Calculated properties

Task: estimate the r2SCAN+rVV10 result for EuScBi intermetallic in I4/mmm, No. 139.
Answer: elongation of the equilibrium crystal shape 1, particle flatness (Wulff model) 1.27, weighted surface energy γ̄ (Wulff shape) 0.80 J/m², energy of formation of a 5 nm nanocrystal -0.665 eV per atom and proportion of the equilibrium crystal habit covered by {001} faces 26 %

Task: estimate the r²SCAN result for the (10-11) surface of SrPt in P63/mmc.
Answer: surface formation energy 0.91 J/m²

Task: estimate the the study of a defect in HSE06 (on r2SCAN's structures) result for the H interstitial in TlAsSe2 in P1, No. 1.
Answer: donor level below the CBM (HSE06) 0.94 eV, defect acceptor charge transition level (CTL) relative to EV from the HSE06 hybrid functional 0.92 eV and min(ET − EV, EC − ET) for the deepest defect level in HSE06 0.92 eV

Q: What does r²SCAN give for MgPd5 intermetallic in P4/mmm, No. 123?
A: The V/N is 15.1 Å³/atom.

Q: What does HSE give for antimony oxybromide in P4/nmm, No. 129?
A: The calculated bandgap is 2.29 eV.

Task: estimate the r²SCAN result for Tb2HfN2S2 in Cmce.
Answer: weighted surface energy γ̄ (Wulff shape) 0.66 J/m², percentage area of the main crystallographic form in the equilibrium habit 57 %, particle flatness (Wulff model) 2.57, elongation of the equilibrium crystal shape 1, sphericity of the equilibrium crystal shape 0.76 and energy of formation of a 5 nm nanocrystal -2.012 eV per atom

Q: What does our DFT code (PBE) give for Pt3Cu/Pd(111), 250 °C, 10000 Pa?
A: The energy of the most favorable exchange with the second layer is -0.41 eV, the Ea(OH + H) is 0.61 eV and the log10 of the surface cleaning time in seconds is -0.61.

Q: What does our DFT code (PBEsol) give for In2O3: In2O3 with 4 O added, in charge state −2, structure fde5b9?
A: The energy change from the start is 2.14 eV.

Q: What does r2SCAN+rVV10 give for CdBrCl in P2/m?
A: The formation energy per atom is -1.24 eV per atom.

Task: estimate the r²SCAN result for ordered Cs0.25K0.75F in Pm-3m, No. 221.
Answer: formation energy per atom -2.85 eV per atom

Task: estimate the PBE with harmonic transition-state theory and trapping result for H in vacancy-containing Pd (c_vac = 1000 ppm, T = 100 °C).
Answer: log10 of the permeation coefficient in mol/(m·s·√Pa) -7.947

Task: estimate the r²SCAN result for a neutral vacancy on the O sublattice in strontium lanthanum copper oxide Sr3La4Cu7O21 in R3, No. 146.
Answer: total magnetic moment change ΔM upon vacancy formation 0.02 Bohr magnetons

Task: estimate the HSE result for Zn2TeCl2 in I-4m2, No. 119.
Answer: calculated bandgap 2.53 eV

Task: estimate the r²SCAN result for Hg4SF6 in P42/nmc.
Answer: calculated bandgap 1.07 eV

Task: estimate the r2SCAN+rVV10 result for the thallium silver telluride TlAgTe in Pnma, No. 62.
Answer: formation energy per atom -0.24 eV per atom
In experiments on it, the formation enthalpy is -0.2197 eV/atom (298 K, EMF).

Task: estimate the r²SCAN result for lithium metagermanate in Cmc2_1, No. 36.
Answer: volumetric mass density 3.53 g/cc, energy above the convex hull of competing phases 5 meV atom⁻¹ and cohesive energy of the solid 4.72 eV per atom
In the lab, Li2GeO3 (Cmc21) shows a density of 3.53 g/cm³ (294 K).

Q: What does r2SCAN (on a learned potential's structures, which DFT didn't relax again where its forces were small, with any size correction from that potential's own relaxations) give for calcium pyroantimonate in Fd-3m, No. 227 (ion: Cu, by: interstitial, directions: 1)?
A: The diffusion barrier for interstitial Cu is 2.40 eV.

Task: estimate the the study of a defect (r2SCAN, against HSE06's band edges) result for the H interstitial in cadmium rhodium sulfide CdRh2S4 in Fd-3m, No. 227.
Answer: defect formation energy (DFE) with EF at the center of the band gap, under defect-favoring growth conditions 1.63 eV

Q: What does VASP (PBEsol with hybrid band edges) give for Zn-doped InP (10^16.7 cm⁻³) grown at 1000 °C with an anion share of 0.4?
A: The common logarithm of the number of holes per cubic centimeter is 16.68, the base-10 logarithm of the compensating charge per cubic centimeter is 15, the base-10 logarithm of the equilibrium solubility in cm⁻³ is 19.62 and the supersaturation expressed as a chemical potential difference is -1.06 eV.

Q: What does r2SCAN+rVV10 give for the (001) face of LaPdBi intermetallic in P4/nmm, No. 129?
A: The surface formation energy is 0.60 J/m².

Task: estimate the GGA-PBE result for Rb3Au7 in Cmmm.
Answer: formation energy per atom -0.28 eV per atom

Q: What does rev-vdW-DF2 give for CaTiBr6 in P312?
A: The V/N is 31.1 Å³/atom.

Task: estimate the HSE result for Sc2O2Se in P-3m1, No. 164.
Answer: calculated minimum vertical gap between the valence and conduction bands 2.92 eV

Task: estimate the r2SCAN+rVV10 result for the lanthanum indium chloride La3InCl3 in Pm-3m, No. 221.
Answer: surface energy of the most stable facet and termination 0.44 J/m² and Φ (lowest-energy face, lowest-energy termination) 2.09 eV